Calculated properties

face-centered cubic Ru (biaxial ε_∥ = +1%, (111) plane) was studied in r²SCAN, where its a equals 3.804 Å, its crystallographic density D_x equals 12.20 g/cm³, its mean distance to the closest neighbouring atom equals 2.676 Å, its minimum first-shell coordination distance d_min of Ru equals 2.676 Å, its largest Ru–ligand distance in the first coordination shell equals 2.703 Å and its out-of-plane strain ε_⊥ for the (111) orientation equals -0.520 %. As measured, unstrained Ru (hcp, P63/mmc) has a density of 12.1 g/cm³.

Within r²SCAN, PdCaP [No. 194] (biaxial ε_∥ = +1%, (10-10) plane) is found to have a theoretical bandgap energy of 0.0 eV.

Within r²SCAN, Ba5Bi2OTe [P4/mmm] is found to have a stiffness matrix element C13 of 17.32 GPa, a stiffness matrix element C33 of 58.37 GPa, a stiffness matrix element C44 of 15.16 GPa, a Poisson's ratio (Voigt–Reuss–Hill average) of 0.254, a longitudinal wave speed c_L in a polycrystal of 3.176 km s⁻¹ and a transverse sound velocity v_t of the polycrystalline aggregate of 1.824 km s⁻¹.

Na2SeO4 [No. 63] (uniaxial [010] strain of -0.75%) was studied in HSE06@PBE, where its theoretical bandgap energy equals 5.5 eV.

TiPdGe [F-43m] was studied in GGA-PBEsol, where its bulk elastic modulus equals 150 GPa.

Within GGA-PBEsol, TiCaH6 [No. 166] (remark: doubtful: it relaxed to a cell whose proportions differ from the given one's by over 8%) is found to have an enthalpy of formation of -0.1 eV per atom.

GeCl4 [No. 15] was studied in HSE06+D3, where its theoretical direct band gap equals 5.888 eV.

SnTe [P21/m] was studied in HSE06, where its theoretical bandgap energy equals 0.5 eV. In experiments on SnTe (NaCl type, Fm-3m), the band gap is 0.18 eV (at L).

Co5Ru [No. 189] was studied in r2SCAN+rVV10, where its D(E) averaged from about 0.2 eV below to about 0.2 eV above E_F equals 0.928 states/eV per atom, its spin polarization around the Fermi energy equals -45.02 % and its maximum local spin moment equals 1.930 μB.

Within PET-OMat-S (machine-learned potential), In4Cu4AgPd3 [No. 156] is found to have a lowest Γ-point phonon frequency excluding acoustic modes (imaginary reported as negative) of 13.56 cm⁻¹.

VWNb2O8 [No. 65] was studied in r2SCAN+D3(BJ) (remark: not the ground state), where its magnetic moment equals 0.2 μ_B/atom.

Within HLE17, ordered Zr0.5Ti0.5FeIrGa [No. 115] is found to have a theoretical bandgap energy of 0.0 eV.

Within r²SCAN, BiSn3 [No. 122] is found to have a crystallographic density D_x of 8.040 g/cm³, a mean distance to the closest neighbouring atom of 3.073 Å, an a of 8.489 Å, a unit cell dimension c of 6.479 Å and an avg. NN distance at the Bi site (6 neighbors) of 3.202 Å.

ScSe5 [Cmcm] was studied in rev-vdW-DF2, where its volume per atom equals 26 A^3/atom.

Within PBEsol+D3(BJ), Cd3PbTe4 [P-43m] is found to have a stiffness matrix element C11 of 43.44 GPa, a stiffness matrix element C12 of 34.40 GPa and a stiffness matrix element C44 of -0.38 GPa.

In4AuLiBa2 [No. 38] was studied in GGA-PBEsol, where its enthalpy of formation equals -0.5 eV per atom.

Sr2Ca2AsBiO [I4mm] was studied in GGA-PBEsol, where its volume per atom equals 26 A^3/atom.

Within HSE06, ordered Mg0.5Zn0.5Se0.5Te0.5 [No. 9] is found to have a theoretical bandgap energy of 2.8 eV.

Al5NiCo2 [No. 107] (uniaxial [100] strain of +2.4%) was studied in GGA-PBEsol, where its volume per atom equals 12 A^3/atom.

Within SG4, AuAgSiSSe2 [No. 4] (remark: doubtful: the cells may differ in a second way, such as a distortion that only some of them made, so their differences needn't come from the stated change) is found to have a theoretical bandgap energy of 1.9 eV.

Zr4PtCu [I422] was studied in MACE-MPA-0 (machine-learned potential), where its lowest Γ-point phonon frequency excluding acoustic modes (imaginary reported as negative) equals 85.69 cm⁻¹.

Within SevenNet-l3i5 (machine-learned potential), YSc4GaN6 [P2/m] is found to have a lowest Γ-point phonon frequency excluding acoustic modes (imaginary reported as negative) of -34.64 cm⁻¹.

Within r²SCAN, Al2PN [Amm2] is found to have a theoretical direct band gap of 0.671 eV.

Within r²SCAN, AlNiAsSe [No. 160] is found to have an enthalpy of formation of -0.4 eV per atom.

HgCu2SiO4 [No. 31] (uniaxial [010] strain of -0.75%) was studied in r²SCAN, where its volume per atom equals 12 A^3/atom.

Within DD-r2SCANH, CaRb2F2I2 [No. 139] is found to have a theoretical bandgap energy of 6.8 eV.

Within GGA-PBEsol, ordered CdSnS1.5Te0.5 [No. 8] is found to have an avg. NN distance at the Cd site (6 neighbors) of 2.845 Å.

Within GGA-PBEsol, HgAg2SiSTe3 [No. 8] is found to have a m_h* (harmonic average over directions) of 0.144 m_0, a Hill-averaged shear modulus G_H of 11.67 GPa, an E_VRH of 31.38 GPa, a Poisson's ratio (Voigt–Reuss–Hill average) of 0.345 and a longitudinal wave speed c_L in a polycrystal of 2.786 km s⁻¹.

ZnPb3S2Se2 [No. 156] was studied in GGA-PBEsol, where its volume per atom equals 30 A^3/atom.

Ni8Ir [No. 139] was studied in optB88-vdW, where its magnetic moment equals 0.6 μ_B/atom.

Within MS0, ZrTiO4 [I-4m2] is found to have an enthalpy of formation of -3.5 eV per atom. When ZrTiO4 (Pbcn) is measured, the formation enthalpy is -2024.1 kJ/mol (298 K).

Within optPBE-vdW, scheelite-type MoBaO4 is found to have a volume per atom of 17 A^3/atom. Experiment gives MoBaO4 (I41/a) a volume of 16.67 Å³/atom (298 K, diffraction).